Computed values

| Formula | Symmetry | Case | Functional | Result | lab value |
|---|---|---|---|---|---|
| PtPd2NiGe4 | Pm | - | PBE | ΔH<sub>f</sub> -0.41 eV atom⁻¹ | - |
| rhombohedral potassium hexafluoroarsenate | - | -3% uniaxial strain along [11-20] | PBE | min. optical phonon freq. at Γ (imag. as negative) 26.47 cm⁻¹; mean clamped-ion dielectric constant 1.950; directionally averaged long-wavelength refractive index 1.397 | - |
| tetragonal Hf<sub>3</sub>NbO<sub>8</sub> | I-42m | -1.5% uniaxial strain along [001] | PBE | atomic volume 11.1 Å³/atom | - |
| In<sub>6</sub>Se<sub>5</sub>S | - | sheet, -2% uniaxial strain along a shortest lattice vector | CHGNet 0.3.0 (machine-learned potential) | E<sub>strain</sub> 0.745 meV atom⁻¹; in-plane uniaxial stress (+ tensile, − compressive) -0.366 N/m | - |
| cubic perovskite lead hafnate | - | - | SevenNet-l3i5 (machine-learned potential) | atomic volume 14.4 Å³/atom | PbHfO3 (Pbam): volume = 14.10 Å³/atom (100 K, diffraction) |
| LaB6 | Pm-3m | - | PBEsol | min. optical phonon freq. at Γ (imag. as negative) 185.5 cm⁻¹ | - |
| rutile-type tungsten dioxide | - | - | AM05 | N(E) within ~0.2 eV of E<sub>F</sub> 0.291 states/eV per atom | - |
| orthorhombic lanthanum aluminate | Imma | +2% uniaxial strain along [001] | PBEsol | distance from lanthanum to the furthest atom in its first coordination sphere 3.004 angstrom; average Poisson strain -0.440 % | - |